{"formula": "Mo8Hf", "sg": "I4/mmm", "xc": "HISS", "cell volume per atom [A^3/atom]": 15.9}
{"formula": "Mo2Co4TiTa", "sg": "P-4m2", "xc": "r2SCAN", "cell volume per atom [A^3/atom]": 13.0}
{"formula": "C10H6Tl2F4N4", "sg": "C2/m", "xc": "rVV10", "cell volume per atom [A^3/atom]": 12.4}
{"formula": "ScCs2I5", "sg": "P4/mmm", "xc": "PBEsol", "cell volume per atom [A^3/atom]": 47.7}
{"formula": "Hf4C2AsS", "sg": "P-6m2", "xc": "PBEsol", "cell volume per atom [A^3/atom]": 15.0}
{"formula": "WY2", "sg": "I4/mmm", "case": "at 2 GPa", "xc": "HSE03", "cell volume per atom [A^3/atom]": 25.6}
{"formula": "PbZnKCs", "sg": "Ama2", "xc": "PBEsol", "cell volume per atom [A^3/atom]": 39.6}
{"formula": "Co7Ni2", "sg": "P-31m", "xc": "MACE-MPA-0 (machine-learned potential)", "cell volume per atom [A^3/atom]": 10.9}
{"formula": "AlWO4", "sg": "Cmmm", "case": "(001)-plane biaxial strain: -0.75%", "xc": "r2SCAN", "cell volume per atom [A^3/atom]": 9.8, "experiment": "unstrained AlWO4 (C2/m): volume 9.78 Å³/atom (diffraction)"}
{"formula": "Mn3W4", "sg": "R-3m", "xc": "PBEsol", "cell volume per atom [A^3/atom]": 13.8}
{"formula": "Al2Co4MnCr", "sg": "P4/mmm", "xc": "SevenNet-l3i5 (machine-learned potential)", "cell volume per atom [A^3/atom]": 11.6}
{"formula": "GaFe", "sg": "Pm-3m", "xc": "PET-OMat-S (machine-learned potential)", "cell volume per atom [A^3/atom]": 12.1, "experiment": "GaFe (R-3m): volume 13.33 Å³/atom (diffraction)"}
{"formula": "YAgTe2", "sg": "P-3m1", "xc": "SCAN", "cell volume per atom [A^3/atom]": 28.5}
{"formula": "Pt2PdPbO6", "sg": "Cmmm", "xc": "MACE-MPA-0 (machine-learned potential)", "cell volume per atom [A^3/atom]": 12.9}
{"formula": "Co2PtGe4", "sg": "R-3m", "xc": "r2SCAN", "cell volume per atom [A^3/atom]": 14.9}
{"formula": "CoNi3Si4", "sg": "Pmc21", "case": "-4.5% biaxial strain in the (001) plane", "xc": "SevenNet-l3i5 (machine-learned potential)", "cell volume per atom [A^3/atom]": 11.7}